Calculated properties

Crystal; Space group; System; Theory; Remark; Result; experiment
Ta2CrIr; P4/mmm; -; HISS; -; "mean density of states in a window of roughly ±0.2 eV centred on E_F 0.459 states/eV per atom; average electron speed at the Fermi level 4.473 10⁵ m/s"; -
LaRh2B2O; I4/mmm; +4.5% shear strain between [110] and [001]; HSE06; -; theoretical band-gap energy 0.00 eV; -
HgBe5S3Se3; P3m1; -; r2SCAN; without LO-TO splitting; highest phonon wavenumber at q = 0 (without LO–TO splitting) 629 1/cm; -
Ba2SrP2O6; C2/m; -; PBEsol; -; formation energy per atom -2.39 eV per atom; -
PdPt5Ag2; Immm; -0.8% uniaxial strain along [001]; HISS; -; "mean density of states in a window of roughly ±0.2 eV centred on E_F 0.608 states/eV per atom; elastic strain energy 0.525 meV per atom; uniaxial normal stress (compression negative) -1.138 GPa"; -
W7Ge; Pm-3; -; r2SCAN; -; mean density of states in a window of roughly ±0.2 eV centred on E_F 0.446 states/eV per atom; -
Na3PSe4 (sodium tetraselenophosphate); Pmn2_1; -; PET-MAD-S 1.6 (machine-learned potential); -; formation energy per atom -0.84 eV per atom; -
NaAlAsH; P63mc; -; PBEsol; -; "frequency of the lowest Γ-point optical mode (negative values denote imaginary frequencies) 58.40 1/cm; orientationally averaged electronic relative permittivity ε_r,∞ 6.675; static refractive index n(0) averaged over directions 2.584; birefringence Δn (n_e − n_o) -0.497"; -
A15 Zr3Au; -; -; PBEsol; -; cell volume per atom 20.2 Å³/atom; volume 20.64 Å³/atom (diffraction)
Sc2HfZrTi4Sb4; Amm2; -; r2SCAN+SOC; -; formation energy per atom -0.73 eV per atom; -
MnC2N2SeS; Cm; -; r2SCAN+rVV10; not the ground state; frequency of the lowest Γ-point optical mode (negative values denote imaginary frequencies) 75.12 1/cm; -
ReIr5; Cmmm; +3% biaxial strain in the (001) plane; r2SCAN; -; cell volume per atom 14.8 Å³/atom; -
ZnGeO3 (zinc metagermanate); C2/c; -; MACE-MPA-0 (machine-learned potential); -; formation energy per atom -1.71 eV per atom; -
ScGaCO; R-3m; on the lattice of ScAlCO; PBEsol; -; frequency of the lowest Γ-point optical mode (negative values denote imaginary frequencies) 100.2 1/cm; -
NaLuO2; P6_3/mmc; at 6 GPa; N12; -; static relative permittivity 12.2; -
TaWSi2; Amm2; -; PBEsol; -; "frequency of the lowest Γ-point optical mode (negative values denote imaginary frequencies) 124.3 1/cm; total EPC strength λ 0.622; electron mean free path λ (300 K) 3.479 nm"; -
Cd2HgZnTe4; P3m1; +2.25% shear strain between [0001] and [11-20]; HISS; -; "theoretical lowest direct bandgap 1.329 eV; elastic strain energy 0.794 meV per atom; shearing stress (τ) 0.341 GPa"; -
TiSiO4 (titanium orthosilicate); P6_3mc; -; HSE06; -; theoretical band-gap energy 5.82 eV; -
Mg2Cd3Te5; R3m; -1% biaxial strain in the (10-10) plane; MS0; -; theoretical lowest direct bandgap 1.446 eV; Cd0.6Mg0.4Te (alloy, F-43m): band gap 2.35 eV (film, 5 K)
Lu3NbO7; Cmcm; -; PBEsol; -; cell volume per atom 12.3 Å³/atom; -
SrPbO3 (strontium metaplumbate); R-3; -; r2SCAN; -; cell volume per atom 15.9 Å³/atom; SrPbO3 (Pnma): volume 14.54 Å³/atom (diffraction)
CaLaPd2As2; P-3m1; -; PBEsol; without LO-TO splitting; highest phonon wavenumber at q = 0 (without LO–TO splitting) 230 1/cm; -
ZrNiAl-type LaPdSn; -; +4.5% uniaxial strain along [11-20]; TM; -; mean density of states in a window of roughly ±0.2 eV centred on E_F 0.301 states/eV per atom; -
Sc2Ta3TiFe6; I4mm; -; r2SCAN+rVV10; -; magnetic moment 0.12 μ_B/atom; -
BeHg4Se5; I-4; -; N12; -; frequency of the lowest Γ-point optical mode (negative values denote imaginary frequencies) 26.70 1/cm; -
vacancy-ordered double perovskite cesium chlorostannate; Fm-3m; -; PET-OMAD-S (machine-learned potential); -; formation energy per atom -1.59 eV per atom; -
Pd5GeSi4; P4/mmm; on the lattice of Ru5GeSi4; r2SCAN+rVV10+SOC; doubtful; mean density of states in a window of roughly ±0.2 eV centred on E_F 0.275 states/eV per atom; -
SrInGaSnO6; R3; -; r2SCAN; -; "ρ 6.420 g/cc; nearest-neighbor distance averaged over all atoms 2.056 Å; cell parameter a 5.435 Å; lattice parameter c 14.77 Å; ⟨d_NN⟩ (Ga site, 6-fold coordination) 2.029 Å"; -
TiRuAl2; P-6m2; -; HSE06; -; theoretical band-gap energy 0.00 eV; -
V3Mo; Fm-3m; -; LDA; -; cell volume per atom 13.1 Å³/atom; -
Ag4TiTe4; I-42m; -4.5% biaxial strain in the (110) plane; HISS+SOC; -; "theoretical lowest direct bandgap 1.959 eV; elastic strain energy 26.82 meV per atom; average in-plane normal stress (+ tensile, − compressive) -3.430 GPa"; -
ReNCl4 (rhenium nitride tetrachloride); I4; at 2 GPa; HSE06; -; theoretical lowest direct bandgap 1.979 eV; -